## ZrW3C2 (space group P63/mmc, #194)
DFT (PBEsol) results
volume: 13 Å³ per atom

## ZrSSe (space group P-3m1)
PBE+D3(BJ) results
volume: 23 Å³ per atom

## iron diantimonide (FeSb2) (space group Pnnm, #58), initial symmetry Pnnm
PET-OMat-S (machine-learned potential) results
volume: 20 Å³ per atom
lab value: volume = 20.32 Å³/atom (diffraction)

## Fe3ZnC (space group Pm-3m)
DFT (PBEsol) results
volume: 10 Å³ per atom

## Cu2TaNbO6 (space group R3, #146)
MACE-MPA-0 (machine-learned potential) results
volume: 11 Å³ per atom

## eta-AuSn4 (space group Ccce, #68)
DFT (PBEsol) results
volume: 25 Å³ per atom
lab value: AuSn4 (Aea2): volume = 24.84 Å³/atom (diffraction)

## Li2TaNbO6 (space group R-3, #148), under uniaxial strain of +1% in the [1-100] direction
DFT (PBEsol) results
volume: 11 Å³ per atom

## CoIn2 (space group I4/mmm, #139)
DFT (PBE) results
volume: 19 Å³ per atom
lab value: CoIn2 (Fddd): volume = 18.46 Å³/atom (diffraction)

## Zr2CN (space group C2/m, #12), +3.6% (001) biaxial strain
AM05 results
volume: 13 Å³ per atom

## Ga4AlN5 (space group I-4, #82)
PET-MAD-S 1.6+D3(BJ) (machine-learned potential) results
volume: 11 Å³ per atom

## HfZr2Se6 (space group Immm)
DFT (PBE) results
volume: 24 Å³ per atom

## Mg3ZnO4 (space group Pm-3m), at 5 GPa
SevenNet-0 (machine-learned potential) results
volume: 9 Å³ per atom

## titanium disulfide (TiS2) (space group P-3m1, #164)
DFT (LDA) results
volume: 17 Å³ per atom
lab value: volume = 18.96 Å³/atom (diffraction)

## Ba2LaTaO6 (space group P4/mmm, #123)
SevenNet-l3i5 (machine-learned potential) results
volume: 17 Å³ per atom

## Ta2Nb4O15 (space group Cm, #8)
DFT (r2SCAN) results
volume: 13 Å³ per atom

## HfSiCSn (space group P3m1, #156)
MACE-MPA-0 (machine-learned potential) results
volume: 18 Å³ per atom

## RhCu2Al3 (space group Fmm2, #42)
DFT (r2SCAN) results
volume: 14 Å³ per atom

## AuInAs2 (space group P4/mmm, #123)
DFT (PBEsol) results
volume: 20 Å³ per atom

## B1 hafnium nitride
r2SCAN+rVV10 results
volume: 11 Å³ per atom
lab value: volume = 11.53 Å³/atom (diffraction)

## cesium auride (CsAu) (space group Pm-3m, #221), under uniaxial strain of -1.5% in the [111] direction
DFT (PBE) results
volume: 41 Å³ per atom
lab value: unstrained CsAu (Pm-3m): volume = 38.71 Å³/atom (diffraction)

## AgCu5Sn6 (space group P-3m1, #164)
AM05 results
volume: 19 Å³ per atom

## ScAlN2 (space group P4/mmm, #123), -1.2% (100) biaxial strain
SevenNet-l3i5 (machine-learned potential) results
volume: 10 Å³ per atom

## Ge3SSe2 (space group Immm, #71)
DFT (LDA) results
volume: 20 Å³ per atom

## ZrTe (space group F-43m)
revTPSS results
volume: 34 Å³ per atom
lab value: ZrTe (P-6m2): volume = 23.63 Å³/atom (diffraction)

## gallium antimonide (GaSb)
DFT (PBE) results
volume: 30 Å³ per atom

## Pb2ZrTiO6 (space group Pmm2), started as Pm
DFT (PBEsol) results
volume: 14 Å³ per atom

## Ga2SeS (space group P63mc, #186), under uniaxial strain of +2% in the [1-100] direction
PBEsol+D3 results
volume: 23 Å³ per atom

## In2AuBi (space group F-43m, #216)
DFT (PBEsol) results
volume: 24 Å³ per atom

## PdAuSn8 (space group C222, #21), +2% (001) biaxial strain
DFT (r2SCAN) results
volume: 25 Å³ per atom

## manganese sulfide (MnS) (space group R-3m, #166), under uniaxial strain of +0.8% in the [0001] direction
WC results
volume: 16 Å³ per atom
lab value: unstrained MnS (F-43m): volume = 21.95 Å³/atom (diffraction)

## TiPdSi2 (space group Pmc21, #26), -1.5% (001) biaxial strain
DFT (PBEsol) results
volume: 14 Å³ per atom

## monoclinic sodium carbonate, -1% (010) biaxial strain
DFT (PBE) results
volume: 12 Å³ per atom
lab value: unstrained Na2CO3 (C2/m): volume = 11.56 Å³/atom (295 K, diffraction)